Calculated properties

compound & space group & system & method & remark & result \\
\hline
LiMg$_{2}$NiO$_{4}$ & C2/m & - & r²SCAN+U & - & density 4.18 g/cm³; energy above competing phases 2 meV/atom \\
SmAlO3 & R-3c & (12-32) surface & r2SCAN & - & surface energy 1.72 J/m² \\
Zr$_{3}$S$_{4}$ & Cmmm & - & r2SCAN & - & net moment 0.00 μB per atom \\
Al$_{3}$F$_{11}$ & P2$_{1}$/c & - & an optimally tuned hybrid & - & theoretical band gap 11.89 eV \\
Sb$_{2}$(PO$_{4}$)$_{2}$(P$_{2}$O$_{7}$) & P$\bar{3}$ & - & HSE06 & - & theoretical least direct gap 3.79 eV; theoretical band gap with spin-orbit coupling 3.55 eV \\
MgHf$_{2}$ZrC$_{2}$N$_{2}$ & I4/mmm & - & r2SCAN & - & energy of formation -1.30 eV per atom \\
Ta3Co3GaSiAs & C2221 & (111) surface, no spin & r2SCAN & may be polar & surface energy 2.79 J/m² \\
Mo$_{5}$N$_{8}$ & P2/m & - & r2SCAN & - & shear modulus 188 GPa; Young's modulus 465 GPa \\
SrLaMgSbO$_{6}$ & P2$_{1}$ & - & a hybrid's calculation of manganese's light (HSE06 ΔSCF on r²SCAN+U's structure, scaled to measurement) & - & energy of Mn²⁺'s emission 1.88 eV \\
Sc$_{3}$W$_{8}$N$_{16}$ & R$\bar{3}$m & - & r2SCAN & - & theoretical band gap 0.00 eV \\
Mo31SiO47N & P1 & - & r²SCAN+U & - & shear modulus 61 GPa; Young's modulus 167 GPa \\
ZnBeTe2 & P-4m2 & (112) surface & r²SCAN+rVV10 & - & surface energy 0.49 J/m² \\
Ba$_{13}$LaAcSn$_{13}$O$_{42}$ & P1 & - & B3LYP & - & theoretical band gap 3.10 eV \\
W$_{5}$Re$_{2}$C$_{7}$ & C2 & - & r2SCAN & - & shear modulus 308 GPa; Young's modulus 740 GPa \\
CsCuCd2Ga6Sn8Te8 & R-3m & - & r²SCAN+rVV10 & - & net moment 0.00 μB per atom \\
pyrochlore La$_{2}$Ce$_{2}$O$_{7}$ & - & - & r²SCAN+rVV10 & - & density 6.42 g/cm³; energy above competing phases 28 meV/atom; cohesive energy 7.10 eV/atom \\